Simulation summary

When the (103) facet of Ga2ZnIr2RuGe2 (Pnna) is calculated with r²SCAN, the WF is 4.5 eV. When Ti3Ge (I-4) is calculated with r²SCAN, the mass density is 5.36 g/cm³, the energy above the convex hull of competing phases is 16 meV/atom, the crystal binding energy relative to isolated atoms is 4.97 eV per atom and the N(E_F) is 0.82 per eV per atom. When MgVO3 (Cmcm) is calculated with r2SCAN+DMFT at 600 K with no U on the anions, the DMFT reflectance at 633 nm is 11 %. We ran r²SCAN on CuAs2 (P21/c) (temperature: 300) and found that its κ_L,c(300 K) from DFT (r2SCAN) + phonon BTE is 2.43 W m-1 K-1. We ran r2SCAN+rVV10, with independent particles on BiRhMg (I4/mmm) and found that its k (film, λ = 193 nm) is 2.24, its real part of the film's complex refractive index at 193 nm is 1.52 and its thickness for OD 3 at 193 nm is 49 nm. We ran HSE on magnesium cobaltite (MgCo2O4) (P2/m) and found that its computed direct gap E_g^dir is 3.32 eV. We ran r2SCAN+rVV10 on NaGeS2 (R-3m) and found that its formation energy per atom is -0.7 eV per atom. When YWB4 (Pbam) is calculated with HSE, the formation energy per atom is -0.6 eV per atom. When magnesium potassium phosphate (KMgPO4) (P21) is calculated with r²SCAN, the r2SCAN high-frequency relative permittivity is 2.29. When GaLi2GeO3N (P21) is calculated with r²SCAN, the conduction-band effective mass is 0.41 m₀. We ran r2SCAN+rVV10 on the (11-23) surface of K2Ba6Cd7Sn9Ge30 (R3) (remark: may be polar) and found that its surface energy γ is 0.8 J/m². When SnRh3Fe2 (Cmmm) is calculated with r²SCAN, the magnetic moment is 0.0 μ_B/atom. We ran strained cells' stresses (r2SCAN) on SrCaAuSb (P4/nmm) (temperature: 300, bands: hse06, carriers: holes, doping: 19) and found that its longitudinal elastic modulus (AMSET input) is 80 GPa. Experiment gives NiCrO4 (Cmcm) a highest zone-centre phonon of 925 cm⁻¹ (powder, infrared absorption). When nickel(II) chromate (NiCrO4) (Cmcm) is calculated with r2SCAN+U, the position of the strongest IR band is 799 cm⁻¹, the integrated molar absorption coefficient of the strongest IR line is 1538 km/mol per formula unit, the summed intensity of all IR-active modes per unit volume is 56.18 km/mol per Å³, the strongest IR peak intensity normalized to the sum of all IR intensities is 40 % and the highest Γ-point phonon frequency without LO–TO splitting is 992 cm⁻¹. When ZrIBr (Pnnm) (temperature: 300) is calculated with Boltzmann equation in PET-MAD, on a structure that the potential relaxed and DFT didn't, the average lattice thermal conductivity at 300 K from the Boltzmann transport equation with a machine-learned potential is 9.21 W m-1 K-1, the highest principal lattice thermal conductivity at 300 K from the Peierls–Boltzmann equation with a machine-learned force field is 14.57 W m-1 K-1, the lattice thermal conductivity along the least conductive direction at 300 K (BTE, machine-learned potential) is 0.42 W m-1 K-1, the ratio of maximum to minimum directional lattice thermal conductivity at 300 K from the Boltzmann transport equation with a machine learning interatomic potential is 34.59, the isotopically pure mean κ_L at 300 K (MLIP, BTE) is 9.29 W m-1 K-1 and the average phonon linewidth-to-frequency ratio at 300 K from the Boltzmann transport equation with a machine-learned interatomic potential is 0.73 %. Experimentally, SiO2 (phase not stated) has a mean surface energy of 0.307 J/m² (silica). When the (010) surface of coesite (SiO2) (C2/c) is calculated with r²SCAN (remark: may be polar), the surface energy γ is 2.6 J/m². When NaCd2AlTe4 (Pmn21) is calculated with r2SCAN+rVV10, the V/N is 34 A^3/atom. We ran HSE on Sc(C2H3O3N2)(OH)F (P-1) and found that its high-frequency relative permittivity is 1.99, its lowest zone-center optical phonon frequency is 19 cm⁻¹ and its highest zone-centre phonon wavenumber with the longitudinal-optical (LO) correction is 3763 cm⁻¹. We ran r²SCAN on Be6PtIr2Ti3 (Immm) and found that its bulk modulus B is 196 GPa. When C54 titanium digermanide (Fddd) (spin-orbit: if heavy) is calculated with r²SCAN, the r2SCAN resistivity of a square wire of width 8 nm at 300 K, including any spin-orbit correction is 28.2 micro-ohm cm. When the (100) facet of fct PtCo is calculated with r²SCAN, the surface energy γ is 2.2 J/m². When KCaWReO8 (I41/a) is calculated with r²SCAN, the formation energy per atom is -2.4 eV per atom. We ran a thermal average over PBEsol's bands (fitted to HSE06's) on In2CdSiP4 (I-42m) (carriers: electrons) and found that its n-type conductivity effective mass from HSE06 bands is 0.158 m₀. We ran phonons at Γ and the response to a field (r2SCAN+rVV10) on In4Se5 (C2) (temperature: 600, bands: hse06, carriers: electrons, doping: 19) and found that its static dielectric constant used in AMSET is 20.4 and its effective polar optical phonon energy is 14 meV. We ran r2SCAN+U+rVV10 on BeCuF4 (P21/c) and found that its shear elastic modulus is 27 GPa and its Young's modulus (Y) is 68 GPa. When half-Heusler titanium cobalt antimonide (F-43m) is calculated with derived from AMSET without the carriers' screening of phonons (r2SCAN's bands fitted to HSE06's, with spin-orbit coupling), and from the phonons' Boltzmann equation (r2SCAN), the p-type zT_max at 900 K with κ_lat extrapolated from 300 K is 0.56. When TaAl2LiN4 (Pmn21) is calculated with r²SCAN, the V/N is 11 A^3/atom. We ran r²SCAN on trilithium tantalate (Li3TaO4) (P2/c) and found that its mass density is 5.93 g/cm³, its energy above the convex hull of competing phases is -25 meV/atom and its crystal binding energy relative to isolated atoms is 5.72 eV per atom. When TiMg2ON2 (P-3m1) is calculated with r²SCAN, the magnetic moment is 0.0 μ_B/atom. We ran r²SCAN on Y2MoRuB4 (Pmn21) and found that its mass density is 6.78 g/cm³, its crystal binding energy relative to isolated atoms is 6.18 eV per atom and its N(E_F) is 0.159 per eV per atom. When GaMgSiN3 (Cc) is calculated with r²SCAN, the computed bandgap energy is 4.1 eV. We ran r²SCAN on RhY3O (Cmcm) (remark: the magnetic order is undecided) and found that its magnetic moment is 0.1 μ_B/atom.